Benchmark for PuSn3 (Pm-3m)

Density. Calculations give 9.77 g/cm³ with DFT (r2SCAN). In the lab it is 9.96 g/cm³ (AuCu3 type, from X-ray cell).

Volume. Calculations give 25.5 Å³/atom with DFT (r2SCAN). Measurements give 24.81 Å³/atom (diffraction).